Task: estimate the DFT (PBEsol) result for Cd2Zn3O5 in R3m (remark: without LO-TO splitting).
Answer: ω_max(Γ) 565 cm-1

Q: What does rSCAN give for MnGa2 in P6/mmm?
A: The D(E) averaged from about 0.4 eV below to about 0.4 eV above E_F is 0.430 states/eV per atom and the maximum site-projected spin moment is 3.892 μ_B.

Task: estimate the DFT (PBEsol) result for Sc3Ru2Ni in P4/mmm.
Answer: c33 242.9 GPa, c44 49.93 GPa, Drude plasma energy ħω_p averaged over directions 4.594 eV, free-carrier plasma energy in the ab plane 4.345 eV, bare c-axis plasma frequency ω_p,c 5.054 eV and bulk resistivity × MFP, directional mean 14.80 10⁻¹⁶ Ω m²

Q: What does DFT (PBEsol) give for L12 MnNi3 in Pm-3m (uniaxial strain ∥ [110]: -1%)?
A: The volume per atom is 11 A^3/atom.
Measurements on unstrained MnNi3 (Pm-3m) find a volume of 11.60 Å³/atom (diffraction).

Q: What does PET-OMat-S (machine-learned potential) give for Rb2CdGeSe4 in I-42m (remark: without LO-TO splitting)?
A: The ω_max(Γ) is 257 cm-1.

Task: estimate the DFT (r2SCAN) result for La2PbSnO6 in R-3.
Answer: ΔH_f -2.6 eV atom⁻¹

Q: What does optB88-vdW give for Zr2InC in R3m (constrained to the Nb2InC lattice)?
A: The calculated E_g is 0.0 eV.

Task: estimate the DFT (PBEsol) result for InAl2GaBAs5 in Cm.
Answer: lowest optical phonon frequency at Γ (imaginary shown as negative) 48.52 cm-1

Task: estimate the DFT (r2SCAN) result for Mg3ZnO4 in P4/mmm (-4.5% uniaxial strain along [100]).
Answer: strain-induced change in total energy 20.15 meV atom⁻¹ and uniaxial tensile stress (negative in compression) -15.71 GPa

Q: What does PBEsol+DMFT give for Cs2KMoBrF5 in I4mm (+1.5% isotropic strain within the (001) plane)?
A: The calculated E_g is 3.0 eV.

Task: estimate the DD-r2SCANH result for Ca2Ga2Al2Se7S in Pm.
Answer: calculated E_g 2.5 eV

Q: What does DFT (LDA) give for zircon-type YVO4?
A: The volume per atom is 13 A^3/atom.
In experiments on YVO4 (I41/amd), the volume is 13.28 Å³/atom (diffraction).